Relaxed structures from a DFT study of Cu on Y's site in YF3 (Pnma)

They can include metastable forms and reference structures, such as a clean host or a free molecule. Learned potentials proposed many of the starting structures, and made any amorphous part.

A periodic cell (CuF72Y23, charge +2), relaxed in HSE06:
96
Lattice="6.3732 -6.8609 4.3766 -6.3732 -6.8609 -4.3766 6.3732 0 -8.7532" pbc="T T T"
F 1.866 -6.174 -11.729
Y 2.359 -8.63 -10.612
F 1.062 -7.181 -9.368
Y 5.555 -8.4 -9.076
F 2.999 -5.108 -9.1
Y 5.563 -1.773 -8.991
F 3.309 -8.575 -8.362
F 5.675 -12.937 -8.269
F -1.06 -6.388 -8.321
F 5.325 -6.357 -8.248
Y 0.886 -5.129 -8.246
F 5.363 -3.859 -8.188
F 2.013 -10.751 -7.094
F 6.401 -10.972 -6.96
F 6.492 -8.58 -6.986
F 0.16 -8.506 -7.046
F 2.168 -6.434 -7.04
F 8.552 -6.399 -7.045
F 2.178 -3.867 -7.017
F 8.572 -3.87 -7.044
F 6.557 -1.683 -6.958
Y 3.783 -12.062 -6.913
Y 4.07 -5.149 -6.772
Y 2.319 -8.579 -6.28
Y 8.757 -8.565 -6.285
Y 2.323 -1.739 -6.297
F 4.238 -9.968 -6.22
F -0.183 -5.151 -6.205
F 6.25 -5.151 -6.179
F 4.28 -0.378 -6.196
F 6.139 -12.022 -6.093
F -2.214 -7.289 -6.063
F 4.257 -7.344 -6.07
F 4.269 -2.965 -6.056
F 0.95 -9.835 -4.964
F 3.006 -12.028 -4.854
F 7.422 -9.919 -4.898
F 0.969 -7.285 -4.917
F 7.392 -7.315 -4.922
F 1.024 -3.022 -4.902
F 7.396 -2.997 -4.912
F 3.019 -5.173 -4.767
Y 5.526 -8.596 -4.67
F 9.472 -5.145 -4.67
Y 5.55 -1.698 -4.68
Y -0.91 -8.544 -4.626
Y 0.813 -12.003 -4.198
F 3.311 -8.637 -4.068
Y 0.783 -5.174 -4.081
Y 7.112 -5.162 -4.129
F 3.337 -1.673 -4.096
F 9.712 -8.558 -3.971
F 5.287 -10.743 -3.902
F -1.179 -6.373 -3.867
F 5.282 -6.446 -3.874
F -1.117 -3.877 -3.864
F 5.281 -3.864 -3.857
F -3.002 -8.575 -3.833
F -1.013 -10.725 -3.712
F 2.11 -13.31 -2.839
F 2.101 -10.702 -2.841
F 2.132 -3.904 -2.751
F 2.116 -6.469 -2.736
F 8.395 -6.457 -2.732
Y 3.962 -12.013 -2.556
F 6.506 -8.646 -2.615
F 0.067 -8.454 -2.562
F 0.143 -1.761 -2.636
Y 3.982 -5.188 -2.464
Y -2.372 -5.051 -2.385
Y 2.327 -1.772 -2.077
Y 2.295 -8.619 -1.9
F -0.154 -5.15 -1.809
F 6.159 -5.167 -1.817
F 4.161 -9.916 -1.655
F 4.217 -7.334 -1.68
F -2.302 -7.217 -1.656
F 0.085 -12.017 -1.636
F 4.2 -2.994 -1.631
F -2.041 -2.949 -1.599
F -2.051 -9.944 -1.43
F 2.689 -11.989 -0.614
F 7.373 -7.319 -0.584
F 1.084 -3.035 -0.555
F 1.097 -0.601 -0.618
F 0.868 -9.775 -0.515
F 1.088 -7.226 -0.519
F 3.081 -5.149 -0.364
Y 5.5 -8.598 -0.285
Cu 1.012 -12.46 -0.126
Y 0.886 -5.121 0.269
F 3.362 -8.488 0.413
F 5.363 -6.409 0.613
F 2.366 -10.569 1.612
Y 4.046 -5.161 1.943
F 4.301 -7.234 2.849

A periodic cell (CuF72Y23, charge -3, net moment 1 μB), relaxed in HSE06:
96
Lattice="6.3732 -6.8609 4.3766 -6.3732 -6.8609 -4.3766 6.3732 0 -8.7532" pbc="T T T"
F 2.2 -6.507 -11.397
Y 2.361 -8.539 -10.667
F 0.992 -7.293 -9.266
F 3.036 -5.142 -9.101
Y 5.553 -8.54 -9.011
Y 5.551 -1.746 -9.01
Y 0.81 -5.14 -8.473
F 3.223 -8.44 -8.412
F 5.342 -6.406 -8.191
F 5.341 -3.877 -8.191
F -1.038 -6.454 -8.101
F 4.923 -10.319 -8.035
F 2.147 -10.712 -7.115
F 2.12 -6.413 -7.085
F 8.57 -6.417 -7.098
F 2.12 -3.869 -7.084
F 8.571 -3.865 -7.098
F 8.574 -10.637 -7.018
F 0.146 -8.608 -6.957
Y 4.112 -12.001 -6.913
F 6.523 -8.493 -6.904
Y 4.009 -5.141 -6.866
F 6.524 -1.789 -6.905
Y 2.35 -8.573 -6.321
Y 8.734 -8.605 -6.292
Y 2.35 -1.709 -6.321
F 6.221 -5.141 -6.155
F -0.129 -5.141 -6.122
F -2.118 -7.328 -6
F 4.22 -7.28 -6.047
F 4.221 -3.001 -6.047
F 6.028 -12.001 -5.917
F 4.138 -9.818 -5.842
F 4.139 -0.464 -5.84
F 1.069 -9.849 -4.933
F 7.365 -9.849 -4.888
F 1.06 -7.298 -4.943
F 7.42 -7.282 -4.893
F 1.061 -2.983 -4.942
F 7.42 -2.999 -4.894
F 3.053 -12.003 -4.808
F 3.037 -5.14 -4.785
F 9.339 -5.141 -4.8
F -3.059 -5.141 -4.738
Y -0.828 -8.587 -4.648
Y 5.519 -8.567 -4.635
Y 5.521 -1.715 -4.634
Y 0.897 -12 -4.174
Y 0.823 -5.14 -4.073
Y 7.215 -5.14 -4.102
F 9.597 -8.703 -4.035
F -3.016 -8.596 -3.989
F -1.086 -10.709 -3.943
F 3.341 -8.483 -3.928
F 5.313 -6.415 -3.863
F 5.314 -3.867 -3.863
F 3.34 -1.796 -3.929
F -0.993 -6.452 -3.832
F -0.994 -3.83 -3.832
F 5.334 -10.688 -3.725
F 11.296 -6.827 -3.656
F 2.221 -13.315 -2.764
F 2.225 -10.686 -2.767
F 0.198 -8.558 -2.651
F 2.137 -6.42 -2.746
F 8.52 -6.431 -2.739
F 2.136 -3.862 -2.746
F 6.519 -8.533 -2.58
Y -2.464 -5.141 -2.561
F 0.198 -1.724 -2.649
Y 4.01 -5.14 -2.472
Y 4.025 -12 -2.396
F 0.035 -11.99 -2.213
Y 2.349 -8.579 -1.887
F 6.237 -5.141 -1.852
Y 2.349 -1.703 -1.886
F -0.149 -5.14 -1.799
F -2.093 -9.803 -1.69
F -2.068 -7.279 -1.658
F 4.239 -7.277 -1.68
F -2.068 -3.003 -1.658
F 4.237 -3.002 -1.683
F 4.256 -9.813 -1.622
F 7.443 -7.292 -0.556
F 1.066 -7.218 -0.551
F 1.025 -9.688 -0.544
F 2.989 -5.141 -0.501
F 1.066 -3.061 -0.549
F 1.022 -0.588 -0.545
Y 5.546 -8.556 -0.27
Cu 0.344 -12.021 -0.044
Y 0.882 -5.14 0.284
F 3.359 -8.545 0.388
F 5.292 -6.434 0.441
Y 4.175 -5.14 2.046
F 4.279 -7.34 2.688

A periodic cell (CuF72Y23, charge -4), relaxed in HSE06:
96
Lattice="6.3732 -6.8609 4.3766 -6.3732 -6.8609 -4.3766 6.3732 0 -8.7532" pbc="T T T"
F 2.254 -6.478 -11.349
Y 2.378 -8.525 -10.677
F 1.022 -7.301 -9.249
F 3.058 -5.122 -9.108
Y 5.602 -1.572 -9.054
Y 5.582 -8.542 -9.022
Y 0.807 -5.136 -8.526
F 3.258 -8.457 -8.427
F 5.331 -6.37 -8.215
F 5.343 -3.814 -8.179
F 5.048 -10.343 -8.022
F -0.959 -6.45 -8.021
F 2.153 -10.685 -7.163
Y 4.139 -12.099 -7.053
F 2.12 -6.407 -7.116
F 8.548 -6.388 -7.118
F 2.078 -3.892 -7.093
F 8.58 -3.843 -7.099
F 8.619 -10.67 -7.04
F 0.15 -8.631 -6.957
F 6.49 -8.405 -6.951
Y 3.999 -5.103 -6.907
F 6.53 -1.683 -6.922
Y 2.359 -8.576 -6.357
Y 8.677 -8.636 -6.37
F 6.196 -5.115 -6.168
F -0.121 -5.101 -6.095
F 4.193 -2.927 -6.077
F -2.086 -7.321 -5.951
F 4.201 -7.245 -6.05
F 5.971 -12.158 -5.935
F 4.139 -9.785 -5.883
F 3.957 -0.362 -5.504
F 7.169 -9.935 -5.083
F 1.094 -7.294 -4.964
F 1.153 -2.918 -4.963
F 1.097 -9.838 -4.927
F 7.382 -7.274 -4.91
F 7.397 -2.979 -4.933
F 3.04 -11.893 -4.761
F -5.141 -7.467 -4.847
F 3.059 -5.11 -4.809
F 9.297 -5.135 -4.814
Y 5.486 -8.554 -4.654
F -2.967 -5.114 -4.719
Y -0.788 -8.588 -4.621
Y 5.5 -1.674 -4.626
F 9.244 -9.001 -4.278
Y 0.937 -11.983 -4.164
Y 0.877 -5.121 -4.111
Y 7.182 -5.106 -4.126
F -1.068 -10.711 -3.926
F -2.941 -8.612 -3.94
F 3.361 -8.482 -3.901
F 5.303 -6.392 -3.856
F 5.31 -3.852 -3.874
F -0.923 -6.442 -3.81
F -0.898 -3.796 -3.835
F 3.475 -1.899 -3.756
F 5.324 -10.701 -3.728
F 10.591 -7.442 -3.329
F 2.25 -13.32 -2.764
F 2.175 -6.423 -2.766
F 2.265 -10.649 -2.715
F 8.422 -6.348 -2.738
F 2.142 -3.875 -2.729
F 0.234 -8.571 -2.628
F 6.541 -8.536 -2.634
F 0.241 -1.636 -2.614
Y -2.392 -5.117 -2.548
Y 4.023 -5.128 -2.456
Y 4.042 -11.989 -2.394
F 0.108 -11.836 -2.193
Y 8.773 -8.49 -2.152
Y 2.411 -1.727 -1.864
Y 2.391 -8.568 -1.844
F -0.128 -5.129 -1.785
F 6.224 -5.106 -1.831
F -2.078 -9.835 -1.652
F -2.027 -7.293 -1.668
F 4.293 -7.247 -1.651
F -1.982 -2.979 -1.712
F 4.318 -9.788 -1.617
F 4.271 -3.033 -1.617
F 7.465 -7.266 -0.595
F 1.075 -7.191 -0.562
F 1.066 -9.663 -0.492
F 2.986 -5.143 -0.508
F 1.07 -3.038 -0.549
Y 5.627 -8.544 -0.276
Cu -0.196 -12.486 -0.162
Y 0.875 -5.104 0.285
F 3.393 -8.534 0.356
F 5.344 -6.441 0.524
Y 4.216 -5.17 2.098
F 4.155 -7.379 2.684

A periodic cell (CuF72Y23, charge -3, net moment 1 μB), relaxed in HSE06 with forces of up to 0.13 eV/Å left:
96
Lattice="6.3732 -6.8609 4.3766 -6.3732 -6.8609 -4.3766 6.3732 0 -8.7532" pbc="T T T"
F 2.194 -6.505 -11.396
Y 2.364 -8.545 -10.664
F 0.99 -7.297 -9.268
F 3.034 -5.141 -9.105
Y 5.562 -8.545 -9.005
Y 5.56 -1.74 -9.006
Y 0.807 -5.141 -8.495
F 3.231 -8.46 -8.404
F 5.341 -6.406 -8.192
F 5.341 -3.877 -8.192
F -1.037 -6.45 -8.11
F 4.992 -10.331 -7.998
F 2.139 -10.711 -7.11
F 2.115 -6.412 -7.096
F 8.586 -6.411 -7.09
F 2.114 -3.87 -7.095
F 8.586 -3.87 -7.09
F 8.568 -10.638 -7.02
F 0.14 -8.61 -6.964
Y 4.097 -12 -6.914
F 6.532 -8.477 -6.904
Y 4.005 -5.14 -6.87
F 6.532 -1.803 -6.905
Y 2.338 -8.568 -6.325
Y 8.738 -8.598 -6.288
Y 2.338 -1.713 -6.325
F 6.217 -5.141 -6.154
F 4.214 -7.281 -6.053
F -0.136 -5.14 -6.117
F 4.215 -2.999 -6.054
F -2.114 -7.328 -5.999
F 6.03 -12.004 -5.941
F 4.121 -9.815 -5.84
F 4.119 -0.463 -5.835
F 1.065 -9.846 -4.934
F 7.362 -9.847 -4.893
F 1.053 -7.297 -4.949
F 7.417 -7.279 -4.889
F 1.053 -2.983 -4.948
F 7.416 -3.002 -4.889
F 3.054 -12.001 -4.829
F 3.03 -5.14 -4.789
F 9.335 -5.138 -4.771
F -3.062 -5.14 -4.735
Y -0.835 -8.59 -4.641
Y 5.516 -8.565 -4.637
Y 5.514 -1.715 -4.637
Y 0.903 -11.999 -4.193
Y 0.814 -5.141 -4.069
Y 7.208 -5.14 -4.103
F 9.6 -8.686 -4.03
F -3.016 -8.592 -3.982
F -1.09 -10.708 -3.932
F 3.349 -8.474 -3.921
F 5.306 -6.415 -3.868
F 5.306 -3.866 -3.869
F 3.346 -1.805 -3.92
F -1 -6.453 -3.825
F -0.999 -3.829 -3.825
F 5.336 -10.692 -3.735
F 11.352 -6.818 -3.619
F 2.236 -13.317 -2.778
F 2.245 -10.681 -2.782
F 2.131 -6.424 -2.753
F 2.129 -3.858 -2.753
F 8.514 -6.431 -2.735
F 0.201 -8.554 -2.65
F 6.515 -8.532 -2.588
Y -2.467 -5.141 -2.557
F 0.2 -1.729 -2.648
Y 4 -5.139 -2.475
Y 4.031 -12.001 -2.39
F 0.083 -11.977 -2.23
Y 2.352 -8.58 -1.884
F 6.23 -5.14 -1.857
Y 2.35 -1.701 -1.885
F -0.144 -5.141 -1.796
F -2.087 -9.804 -1.666
F 4.236 -7.27 -1.67
F 4.233 -3.007 -1.676
F 4.262 -9.811 -1.622
F -2.069 -7.283 -1.648
F -2.068 -3 -1.649
F 1.025 -9.707 -0.551
F 7.438 -7.294 -0.558
F 1.021 -0.571 -0.552
F 1.07 -7.225 -0.542
F 2.968 -5.141 -0.521
F 1.07 -3.055 -0.54
Y 5.54 -8.553 -0.263
Cu 0.224 -12.014 -0.115
Y 0.888 -5.141 0.289
F 3.359 -8.549 0.396
F 5.295 -6.434 0.459
Y 4.204 -5.139 2.088
F 4.284 -7.34 2.711

A periodic cell (CuF72Y23, charge +4), relaxed in HSE06 with forces of up to 0.23 eV/Å left:
96
Lattice="6.3732 -6.8609 4.3766 -6.3732 -6.8609 -4.3766 6.3732 0 -8.7532" pbc="T T T"
Cu 0.509 -6.231 -12.101
F 2.115 -6.426 -11.475
Y 2.322 -8.671 -10.615
F 1.012 -7.271 -9.326
F 2.972 -5.136 -9.258
Y 5.467 -1.844 -9.129
Y 5.41 -8.496 -9.001
F 3.231 -8.542 -8.405
Y 0.876 -5.146 -8.398
F 5.295 -6.391 -8.27
F 5.142 -10.54 -8.186
F -1.05 -6.389 -8.22
F 5.311 -3.87 -8.243
F 2.057 -10.673 -7.13
F 8.46 -6.452 -7.149
F 2.164 -6.394 -7.08
F 8.446 -3.884 -7.115
F 2.186 -3.838 -7.133
F 6.536 -1.539 -7.098
F 6.506 -8.612 -7.029
Y 3.885 -11.91 -6.891
F 0.11 -8.512 -6.921
Y 4.055 -5.118 -6.772
Y 2.374 -1.681 -6.35
F 6.301 -12.153 -6.349
Y 8.681 -8.573 -6.345
Y 2.321 -8.53 -6.292
F 6.222 -5.161 -6.196
F -0.115 -5.118 -6.19
F 4.262 -7.308 -6.081
F 4.256 -0.352 -6.099
F 4.182 -9.859 -6.003
F -2.142 -7.222 -5.957
F 4.262 -2.933 -6.037
F 7.42 -9.952 -5.073
F 7.401 -7.324 -4.956
F 7.319 -2.984 -4.968
F 1.046 -9.826 -4.904
F 1.061 -7.297 -4.855
F 1.101 -2.95 -4.928
F 3.073 -11.982 -4.792
F -5.423 -7.113 -4.806
F 3.061 -5.136 -4.755
F 9.373 -5.134 -4.808
Y 5.535 -8.564 -4.663
F -2.943 -5.215 -4.682
Y 5.489 -1.678 -4.594
Y -0.82 -8.594 -4.548
Y 0.919 -11.993 -4.245
Y 0.892 -5.104 -4.135
Y 7.153 -5.137 -4.145
F 9.696 -8.568 -4.047
F -3.079 -8.541 -3.962
F 3.371 -8.509 -3.989
F 11.633 -6.293 -3.985
F 5.359 -10.722 -3.896
F 3.351 -1.643 -3.939
F -0.961 -6.451 -3.76
F 5.309 -6.424 -3.841
F -0.951 -3.813 -3.802
F 5.296 -3.838 -3.825
F -0.965 -10.776 -3.701
F 8.469 -6.382 -2.753
F 2.107 -13.233 -2.681
F 2.19 -10.648 -2.727
F 2.15 -6.384 -2.673
F 2.169 -3.822 -2.713
F 6.552 -8.583 -2.628
Y 4.04 -11.956 -2.515
Y -2.288 -5.12 -2.466
Y 4.042 -5.103 -2.454
F 0.163 -1.665 -2.502
F 0.174 -8.713 -2.423
Y 2.434 -8.496 -1.999
Y 2.38 -1.707 -1.931
F -0.123 -5.136 -1.783
F 6.205 -5.127 -1.793
F -2.176 -9.894 -1.664
F 4.293 -9.825 -1.659
F -2.215 -7.301 -1.7
F -2.188 -3.004 -1.717
F 0.093 -11.408 -1.568
F 4.285 -7.241 -1.567
F 4.257 -2.957 -1.571
F 1.011 -11.196 -0.555
F 7.449 -7.282 -0.566
F 1.049 -7.463 -0.5
F 1.054 -2.949 -0.53
Y 5.606 -8.552 -0.255
F 3.071 -5.142 -0.35
Y 0.819 -5.157 0.226
F 3.281 -8.625 0.321
F 5.474 -6.38 0.725
F 2.207 -10.693 1.385
Y 3.894 -5.173 1.838
F 4.197 -7.29 2.691

A periodic cell (CuF72Y23, charge +4, net moment 2 μB), relaxed in HSE06 with forces of up to 0.27 eV/Å left:
96
Lattice="6.3732 -6.8609 4.3766 -6.3732 -6.8609 -4.3766 6.3732 0 -8.7532" pbc="T T T"
Cu 0.551 -6.3 -12.051
F 2.161 -6.495 -11.425
Y 2.388 -8.68 -10.563
F 1.023 -7.29 -9.289
F 2.958 -5.136 -9.269
Y 5.495 -8.397 -9.051
Y 5.457 -1.845 -9.147
F 3.285 -8.518 -8.392
Y 0.877 -5.133 -8.404
F 5.292 -13.151 -8.331
F 5.306 -6.352 -8.279
F 5.29 -3.857 -8.272
F -1.07 -6.377 -8.235
F 5.052 -10.452 -7.916
F 6.629 -8.591 -7.153
F 2.115 -10.689 -7.077
F 2.176 -6.388 -7.074
F 8.472 -6.387 -7.125
F 2.188 -3.84 -7.134
F 8.476 -3.848 -7.078
F 6.555 -1.499 -7.089
Y 3.824 -12.095 -6.86
F 0.133 -8.506 -6.926
Y 4.059 -5.119 -6.766
Y 8.695 -8.492 -6.357
F 6.314 -12.2 -6.31
Y 2.299 -8.501 -6.305
Y 2.354 -1.736 -6.302
F 4.419 -9.946 -6.2
F -0.131 -5.112 -6.197
F 6.236 -5.128 -6.211
F 4.296 -7.362 -6.094
F 4.239 -0.402 -6.08
F 4.284 -2.947 -6.038
F -2.181 -7.197 -5.941
F 7.431 -9.92 -5.111
F 7.407 -7.284 -4.966
F 1.055 -9.801 -4.896
F 1.068 -7.287 -4.855
F 1.069 -2.963 -4.91
F 7.348 -2.981 -4.931
F 3.077 -11.93 -4.786
F -5.378 -7.144 -4.792
F 3.059 -5.117 -4.769
F 9.399 -5.156 -4.742
Y -0.846 -8.553 -4.579
Y 5.602 -8.542 -4.605
Y 5.495 -1.683 -4.559
F -3.24 -5.001 -4.526
Y 0.907 -11.959 -4.252
F 3.391 -8.643 -4.095
Y 0.876 -5.104 -4.134
Y 7.153 -5.121 -4.142
F 9.714 -8.534 -4.02
F 3.33 -1.66 -3.967
F 5.349 -10.715 -3.929
F -3.032 -8.586 -3.899
F 5.307 -6.405 -3.868
F -0.991 -10.719 -3.758
F -0.988 -6.419 -3.791
F -0.987 -3.821 -3.809
F 5.299 -3.837 -3.837
F 2.122 -13.218 -2.705
F 2.136 -10.665 -2.657
F 2.195 -6.402 -2.73
F 8.408 -6.434 -2.723
F 2.157 -3.826 -2.704
F 6.574 -8.593 -2.63
Y 4.042 -11.951 -2.491
Y 4.037 -5.085 -2.453
F 0.136 -1.663 -2.489
F 0.201 -8.727 -2.361
Y -2.257 -5.137 -2.431
Y 2.469 -8.489 -2.011
Y 2.387 -1.688 -1.935
F -0.108 -5.118 -1.787
F 6.222 -5.104 -1.821
F -0.02 -11.93 -1.674
F 4.295 -9.815 -1.691
F -2.159 -7.301 -1.702
F -2.271 -2.998 -1.742
F 4.318 -7.232 -1.618
F 4.259 -2.927 -1.622
F -2.083 -9.95 -1.533
F 0.583 -11.246 -0.654
F 1.094 -7.339 -0.548
F 7.421 -7.281 -0.543
F 1.058 -2.933 -0.515
F 3.073 -5.114 -0.353
Y 5.567 -8.555 -0.242
Y 0.841 -5.11 0.229
F 3.293 -8.567 0.323
F 5.47 -6.335 0.724
F 2.11 -10.84 1.146
Y 3.913 -5.123 1.829
F 4.218 -7.254 2.699

A periodic cell (CuF72Y23, charge +4, net moment 2 μB), relaxed in HSE06:
96
Lattice="6.3732 -6.8609 4.3766 -6.3732 -6.8609 -4.3766 6.3732 0 -8.7532" pbc="T T T"
F 1.982 -6.321 -11.469
Y 2.304 -8.584 -10.706
F 1.054 -7.287 -9.28
F 2.999 -5.123 -9.105
Y 5.514 -1.725 -8.996
Y 5.403 -8.496 -8.941
Y 0.858 -5.162 -8.365
F 3.271 -8.552 -8.345
F -1.038 -6.422 -8.258
F 5.299 -6.385 -8.254
F 5.324 -3.873 -8.288
F 5.627 -10.804 -8.216
F 5.539 -13.228 -8.118
Cu 6.998 -12.032 -7.738
F 8.354 -10.766 -7.378
F 2.073 -10.748 -7.094
F 8.499 -6.395 -7.114
F 8.46 -3.866 -7.102
F 2.134 -3.813 -7.061
F 0.112 -8.615 -6.965
F 6.517 -8.602 -6.997
F 2.132 -6.401 -7.016
F 6.518 -1.706 -6.979
Y 3.947 -12.025 -6.913
Y 4.041 -5.111 -6.816
Y 2.301 -8.552 -6.301
Y 8.709 -8.492 -6.277
Y 2.415 -1.693 -6.261
F 4.213 -9.887 -6.208
F -2.147 -7.373 -6.152
F -0.164 -5.152 -6.199
F 6.197 -5.179 -6.165
F 6.193 -11.94 -6.057
F 4.258 -7.29 -6.062
F 4.282 -2.976 -6.07
F 4.253 -0.407 -6.07
F 0.903 -2.934 -5.051
F 7.473 -9.879 -4.954
F 7.388 -7.291 -4.954
F 1.047 -9.833 -4.921
Y 5.526 -8.696 -4.9
F -5.212 -7.29 -4.912
F 0.921 -7.287 -4.873
F 7.407 -2.999 -4.926
F 3.107 -11.997 -4.845
Y -0.897 -8.665 -4.786
F 3.064 -5.169 -4.746
F 9.473 -5.138 -4.733
Y 5.554 -1.719 -4.666
F -2.772 -5.453 -4.62
Y 0.923 -12.006 -4.287
Y 0.843 -5.106 -4.17
Y 7.232 -5.128 -4.164
F 3.36 -8.589 -4.054
F 3.304 -1.758 -4.079
F -3.013 -8.595 -3.987
F 9.722 -8.52 -3.96
F -1.231 -6.394 -3.938
F 5.304 -3.996 -3.895
F 5.354 -10.682 -3.849
F -0.933 -10.726 -3.693
F 5.413 -6.715 -3.652
F -1.004 -3.841 -3.715
F 2.144 -13.31 -2.847
F 2.219 -10.746 -2.78
F 2.08 -3.86 -2.776
F 6.245 -8.267 -2.741
F 2.143 -6.443 -2.735
F 8.464 -6.433 -2.724
Y 4.038 -12.029 -2.582
F 0.129 -8.436 -2.637
F 0.107 -1.691 -2.495
Y 3.975 -5.151 -2.448
Y -2.351 -5.094 -2.309
Y 2.456 -8.55 -1.98
Y 2.342 -1.731 -2.029
F -0.155 -5.258 -1.832
F 6.156 -5.134 -1.805
F -2.221 -7.268 -1.675
F 4.193 -3.058 -1.694
F -2.252 -2.966 -1.652
F -2.185 -9.871 -1.577
F 4.251 -9.865 -1.589
F 4.206 -7.238 -1.483
F 0.515 -9.791 -1.359
F 1.094 -12.271 -0.783
F 7.337 -7.323 -0.605
F 1.035 -7.403 -0.521
F 1.057 -2.948 -0.544
F 3.062 -5.106 -0.364
Y 5.458 -8.552 -0.085
Y 0.832 -5.156 0.211
F 3.249 -8.622 0.422
F 5.478 -6.332 0.777
Y 3.938 -5.095 1.873
F 4.24 -7.222 2.78

A periodic cell (CuF72Y23, charge +4), relaxed in DD-RSH-CAM with forces of up to 0.33 eV/Å left:
96
Lattice="6.3732 -6.8609 4.3766 -6.3732 -6.8609 -4.3766 6.3732 0 -8.7532" pbc="T T T"
Cu 0.565 -6.336 -12.026
F 2.188 -6.324 -11.489
Y 2.381 -8.687 -10.581
F 1.054 -7.279 -9.363
F 3.004 -5.18 -9.139
Y 5.48 -1.856 -9.141
Y 5.454 -8.585 -8.924
F 3.269 -8.585 -8.391
F 5.32 -6.365 -8.393
Y 0.892 -5.127 -8.387
F 5.289 -3.929 -8.394
F -1.009 -6.382 -8.277
F 5.292 -10.633 -8.191
F 2.069 -10.679 -7.134
F 2.141 -6.381 -7.059
F 8.52 -6.378 -7.089
F 8.503 -3.864 -7.103
F 2.182 -3.83 -7.113
F 6.58 -1.549 -7.093
Y 3.924 -11.878 -6.953
F 0.147 -8.504 -7.003
F 6.567 -8.543 -6.97
Y 4.043 -5.12 -6.782
F 6.37 -12.228 -6.342
Y 2.296 -8.522 -6.31
F 6.23 -5.136 -6.272
Y 2.335 -1.662 -6.337
Y 8.725 -8.402 -6.215
F -0.175 -5.104 -6.224
F 4.177 -9.821 -6.059
F 4.261 -7.286 -6.13
F 4.273 -2.927 -6.1
F 4.233 -0.358 -6.088
F -2.213 -7.151 -5.939
F 7.477 -9.943 -5.107
F 7.324 -2.995 -4.988
F 1.016 -9.796 -4.937
F 0.995 -7.283 -4.87
F 7.391 -7.247 -4.916
F 0.999 -2.951 -4.935
F 3.091 -11.955 -4.821
F 3.035 -5.112 -4.802
F 9.397 -5.127 -4.79
Y 5.545 -8.546 -4.708
F -5.348 -7.197 -4.71
Y -0.87 -8.542 -4.552
Y 5.5 -1.682 -4.625
Y 0.911 -11.98 -4.334
Y 0.877 -5.101 -4.185
Y 7.148 -5.113 -4.131
F 5.376 -10.718 -3.953
F 3.377 -8.528 -4.035
F 9.709 -8.528 -4.046
F 3.35 -1.649 -3.976
F -3.047 -8.557 -3.903
F 5.291 -6.389 -3.884
F 11.717 -6.419 -3.88
F 5.283 -3.837 -3.862
F -0.949 -10.749 -3.761
F -1.033 -6.396 -3.711
F -0.993 -3.898 -3.687
F 2.134 -13.227 -2.756
F 2.15 -10.687 -2.755
F 2.192 -6.393 -2.753
F 2.191 -3.811 -2.765
Y 4.05 -11.977 -2.677
F 6.585 -8.6 -2.723
F 8.482 -6.345 -2.734
Y 4.028 -5.103 -2.478
F 0.134 -1.671 -2.468
F 0.189 -8.726 -2.421
Y 2.417 -8.482 -2.073
Y -1.968 -5.243 -2.046
Y 2.399 -1.705 -1.952
F 6.197 -5.114 -1.86
F 0.126 -5.184 -1.757
F 0.046 -12.119 -1.743
F -2.336 -3.051 -1.692
F -2.13 -9.92 -1.64
F 4.185 -9.913 -1.588
F -2.161 -7.388 -1.637
F 4.265 -7.296 -1.603
F 4.247 -2.925 -1.597
F 0.809 -11.528 -0.83
F 7.373 -7.297 -0.589
F 1.094 -7.54 -0.474
F 1.056 -2.959 -0.529
F 3.073 -5.141 -0.354
Y 5.516 -8.575 -0.204
Y 0.889 -5.161 0.302
F 2.848 -11.016 0.474
F 3.364 -8.556 0.505
F 5.458 -6.353 0.675
F 1.768 -10.618 1.152
Y 3.96 -5.111 1.829
F 4.271 -7.241 2.743
